## rhombohedral Zn$_{5}$La$_{2}$Ca$_{3}$Se$_{4}$ [No. 166]
r2SCAN results
rms electron velocity at the Fermi level: 2.77 10⁵ m/s
middle plasma frequency divided by the lowest: 6.8

## Tl2CaZrS4 [C2/c, #15]
r2SCAN results
conduction-band density of states effective mass: 3.51 mₑ
electron effective mass in the lightest direction: 1.22 mₑ
m*$_{e}$ along the heaviest axis: 3.45 mₑ
splitting between the lowest and next conduction bands at the conduction band minimum: 0.07 eV
hole DOS mass: 0.40 mₑ
hole effective mass in the lightest direction: 0.19 mₑ

## ZnBeGe2N4 [Pmn21]
r2SCAN+rVV10 results
enthalpy of formation: -0.59 eV per atom

## tetragonal Zr$_{2}$GeAsTe$_{2}$ [No. 115]
r2SCAN results
intrinsic resistivity at 300 K: 19.8 μΩ cm

## tetragonal Sn$_{2}$Mg$_{2}$Sr [No. 139]
r2SCAN results
calculated energy band gap: 0.00 eV

## rhombohedral Pb$_{2}$CN$_{2}$S [No. 166]
HSE06 results
calculated min. direct gap: 1.91 eV

## epsilon-TiH$_{2}$
PBEsol results
enthalpy of formation: -0.59 eV per atom
expt.: formation enthalpy = -144 kJ/mol (the most negative of five values that differ by 15%)

## cubic In$_{5}$CuS$_{8}$ [No. 216]
r2SCAN results
total magnetic moment per atom: 0.00 μB/atom

## orthorhombic SiAsCl [No. 58]
r2SCAN+rVV10 results
enthalpy of formation: -0.65 eV per atom

## NaPdH2 [P4/mmm]
PET-MAD, harmonic (on a structure that the potential relaxed and DFT didn't) results
frequency of the softest zone-centre optic mode with a machine-learning interatomic potential (negative when imaginary): 174 cm⁻¹
MLIP highest zone-center phonon frequency without the non-analytical correction: 1422 cm⁻¹
lowest cell-doubling zone-boundary phonon frequency (MLIP, imaginary modes shown as negative): -22 cm⁻¹
imaginary soft-mode frequency from an ML potential (most negative value, 0 if none): -22 cm⁻¹
MLIP maximum phonon frequency: 1569 cm⁻¹

## tetragonal CoLi$_{2}$H$_{4}$ [No. 139]
PBEsol results
λ⟨ω²⟩: 824 meV²
logarithmically averaged phonon energy ħω_log: 65.6 meV

## NiAs-type TiSe
r2SCAN+rVV10 results
maximum magnetic moment on an individual atom: 0.94 μ_B
μ$_{0M}$: 0.00 T
unsigned degree of spin polarisation at E$_{F}$: 0.0 %
energy advantage of parallel spin alignment over the best alternative arrangement: -38 meV per magnetic atom

## SbAsO4 [P21/c]
r2SCAN results
calculated energy band gap: 3.40 eV

## monoclinic TlIClF [No. 11]
r2SCAN+rVV10 results
remark: without LO-TO splitting
maximum zone-center phonon frequency (no LO-TO splitting): 339 cm⁻¹

## orthorhombic MoTiB$_{4}$ [No. 71]
r2SCAN results
highest Γ-point phonon frequency without LO–TO splitting: 883 cm⁻¹
wavenumber of the softest optical phonon: 214 cm⁻¹
root-mean-square vibrational frequency: 549 cm⁻¹

## Na9H4F5 [Pmmn]
r2SCAN results
clamped-ion permittivity ε$_{∞}$ computed with the r2SCAN functional: 2.23

## monoclinic TaNdO$_{4}$ [No. 4]
r2SCAN results
high-frequency dielectric constant ε$_{∞}$: 4.65
frequency of the lowest Γ-point optical mode: 60 cm⁻¹
highest Γ-point phonon frequency including LO–TO splitting: 888 cm⁻¹
mean polar phonon frequency: 144 cm⁻¹
expt.: TaNdO4 (M-type fergusonite, I2/a, C2/c): electronic permittivity = 4.57 (ceramic, 300 K, infrared reflectivity fit)

## orthorhombic CrLuC$_{2}$ [No. 62]
a learned potential, quasi-harmonic to first order, on a structure that the potential relaxed and DFT didn't results
thermal expansion coefficient along the c axis at room temperature from a machine-learned potential: 5.2 10⁻⁶/K

## orthorhombic HfGeTe$_{4}$ [No. 31]
r2SCAN results
density: 6.38 g/cm3
decomposition energy (negative if stable): 10 meV per atom
cohesive energy E$_{c}$: 3.74 eV per atom
expt.: HfGeTe4 (orthorhombic, Cmc21): density = 7.35 g/cm³ (113 K, X-ray density)

## orthorhombic MoNbB$_{2}$ [No. 38]
r2SCAN results
total magnetic moment per atom: 0.00 μB/atom

## ThOCl2 [P21/m]
r2SCAN+rVV10 results
frequency of the lowest Γ-point optical mode: 87 cm⁻¹
highest Γ-point phonon frequency including LO–TO splitting: 597 cm⁻¹
mean polar phonon frequency: 160 cm⁻¹

## orthorhombic PdK$_{2}$P$_{2}$ [No. 63]
HSE06 results
calculated min. direct gap: 1.89 eV

## trigonal Bi$_{4}$Pt$_{3}$Te$_{2}$ [No. 157]
r2SCAN results
width of the energy window where the principal components of Re ε differ in sign: 0.00 eV
C*$_{ab}$: 3
lightness index L*: 81
CIE a*: -1
b* (yellowness/blueness): -3
smallest eigenvalue of the plasma frequency tensor: 4.40 eV

## ZnSiAs2 [P-42c]
a calculation of effective masses (r2SCAN on HSE06's structure, without spin-orbit coupling) results
hole effective mass in the lightest direction: 0.24 mₑ
maximum eigenvalue of the hole effective-mass tensor: 0.42 mₑ
separation ΔE between the top valence band and the next lower band at the hole band edge: 0.18 eV
minimum energy separation to the next conduction band for states near the CBM: 0.90 eV
minimum splitting between the top two valence bands near the VBM: 0.12 eV
energy separation between the CBM and the opposite-spin conduction band edge: 0.00 eV

## Ni3Pb2S2 [R-3m]
r2SCAN, from the Fermi surface results
average plasma frequency: 2.04 eV

## orthorhombic RhPtBa$_{2}$N$_{2}$ [No. 47]
r2SCAN results
density: 8.00 g/cm3
decomposition energy (negative if stable): -12 meV per atom
cohesive energy E$_{c}$: 4.81 eV per atom
density of states at the Fermi energy: 0.31 per eV per atom

## rhombohedral Rh$_{4}$YLi [No. 166]
r2SCAN results
remark: the magnetic order is undecided
total magnetic moment per atom: 0.02 μB/atom

## rhombohedral BiCdSrH [No. 166]
r2SCAN results
density: 6.46 g/cm3
cohesive energy E$_{c}$: 2.39 eV per atom

## vacancy-ordered double perovskite Cs2HfBr6 [Fm-3m]
r2SCAN results
density: 4.64 g/cm3
decomposition energy (negative if stable): -102 meV per atom
cohesive energy E$_{c}$: 3.67 eV per atom

## orthorhombic NbBaO$_{2}$N [No. 26]
HSE06 results
V/N: 14.4 Å³/atom

## LuAl(BO3)2 [R-3]
r2SCAN results
total magnetic moment per atom: 0.00 μB/atom

## half-Heusler RuZrTe
r2SCAN+rVV10, averaged at 300 K results
average effective mass of holes: 0.75 mₑ